| crystal | symmetry | system | theory | remark | result | experiment |
|---|---|---|---|---|---|---|
| elemental silicon | - | Ga_Si center, 1-in-54 replacement | r²SCAN | - | calculated widest gap near the Fermi level 0.676 eV; calculated gap between filled and empty levels 0.000 eV | undoped Si (Fd-3m): band gap = 1.1 eV (bulk) |
| Na3SbSeS3 | R3m | - | r2SCAN+rVV10 | - | calculated widest gap near the Fermi level 2.138 eV; calculated gap between filled and empty levels 2.138 eV | - |
| Janus SnSSe | P3m1 | P_S center, 1-in-9 replacement | PBE+D3(BJ) | - | calculated widest gap near the Fermi level 0.353 eV; calculated gap between filled and empty levels 0.000 eV | SnSSe (alloy, P-3m1): band gap = 1.59 eV (nanostructure, diffuse reflectance) |
| Li4Zn4As3P | P-43m | Ag_Zn center, 1-in-8 replacement | RPBE+D3 | - | calculated widest gap near the Fermi level 0.896 eV; calculated gap between filled and empty levels 0.000 eV | - |
| K₃NbO₈ | I4̄2m, #121 | Rb substitutional on K (8-fold site), on 1 of 12 sublattice sites | GGA-PBEsol | - | calculated widest gap near the Fermi level 2.815 eV; calculated gap between filled and empty levels 2.815 eV | - |
| In2GaAlO6 | R3 | neutral In_Al center, supercell size: 40 atoms | GGA-PBEsol | - | calculated widest gap near the Fermi level 2.043 eV; calculated gap between filled and empty levels 2.043 eV | - |
| GeSi5 | P3m1 | neutral H interstitial, 24-atom cell | B3LYP | doubtful: a missing or small moment may come from starting with too little spin, or none | calculated widest gap near the Fermi level 0.839 eV; calculated gap between filled and empty levels 0.000 eV; net spin moment of the cell 0.000 μB; largest spin moment on one atom 0.000 μB | - |
| rhombohedral tungsten(IV) sulfide | - | As_S center (site 1 of 2), 1-in-24 replacement | PBE+D3(BJ) | - | calculated widest gap near the Fermi level 0.809 eV; calculated gap between filled and empty levels 0.000 eV | undoped WS2 (3R, R3m): optical gap = 2.07 eV |
| tausonite (strontium titanium trioxide) | - | Ag_Sr center, 1-in-8 replacement | GGA-PBE | - | calculated widest gap near the Fermi level 1.846 eV; calculated gap between filled and empty levels 0.000 eV | undoped SrTiO3 (perovskite, Pm-3m): band gap = 3.3 eV |
| lithium fluoride | - | - | WC | - | calculated widest gap near the Fermi level 9.073 eV; calculated gap between filled and empty levels 9.073 eV | band gap = 13.6 eV (NaCl structure) |
| ScInO3 | P63/mmc | - | B3LYP | - | calculated widest gap near the Fermi level 4.324 eV; calculated gap between filled and empty levels 4.324 eV | - |
| aluminium antimonide | - | neutral V_Sb center, supercell size: 32 atoms | GGA-PBEsol | - | calculated widest gap near the Fermi level 0.428 eV; calculated gap between filled and empty levels 0.000 eV | undoped AlSb (F-43m): band gap = 1.6 eV |
| zinc-blende SiGe | - | P_Si center, 1-in-16 replacement | r²SCAN | - | calculated widest gap near the Fermi level 0.636 eV; calculated gap between filled and empty levels 0.000 eV | Si0.5Ge0.5 (alloy, amorphous): optical gap = 1.43 eV (film, hydrogenated a-Si,Ge:H, about 50 at.% Ge, magnetron sputtered, Tauc plot) |
| In3GaP4 | Amm2 | Al_Ga center, 1-in-4 replacement | GGA-PBE | - | calculated widest gap near the Fermi level 0.914 eV; calculated gap between filled and empty levels 0.914 eV | In0.75Ga0.25P (P63mc): band gap = 1.6 eV (nanostructure, 10 K, photoluminescence assigned to band-to-band emission) |
| La2Ti2SiO9 | C2/m | neutral V_La center (7-fold site), supercell size: 28 atoms | HSE | doubtful | calculated widest gap near the Fermi level 1.784 eV | - |
| W4SSe7 | Pm | neutral V_Se center (site 3 of 7), supercell size: 24 atoms | HSE06@PBE | - | calculated widest gap near the Fermi level 0.917 eV; calculated gap between filled and empty levels 0.917 eV | - |